{"formula": "B8 Cr1 Mn1", "sg": "P2/m, No. 10", "xc": "PBEsol", "DOS near E_F (about ±0.2 eV) [states/eV per atom]": 0.230, "spin polarization near the Fermi level [%]": 33.59, "max. atomic spin moment m_s [Bohr magnetons]": 0.502}
{"formula": "BaCdC2O6", "sg": "R-3m", "case": "on the lattice of BaMgC2O6", "xc": "PBEsol", "bulk modulus K [GPa]": 132}
{"formula": "beta-quartz GeO2", "xc": "PBE", "mean atomic volume [Å3/atom]": 17, "observed": "GeO2 (P42/mnm): volume = 9.26 Å³/atom (diffraction)"}
{"formula": "tetragonal YC2", "sg": "I4/mmm, No. 139", "case": "+3% biaxial strain in the (100) plane", "xc": "PBE", "unit-cell edge length c [Å]": 6.377, "D_calc [g/cc]": 4.293, "average nearest-neighbor distance ⟨d_NN⟩ [Å]": 1.717, "shortest C–X distance (X in the first shell) [Å]": 1.308, "longest C bond length in the first coordination shell [Å]": 1.308, "lattice strain perpendicular to the (100) planes [%]": -1.657, "observed": "unstrained YC2 (CaC2 type, I4/mmm): density = 4.528 g/cm³; unstrained YC2 (I4/mmm): a = 3.661, c = 6.173 Å"}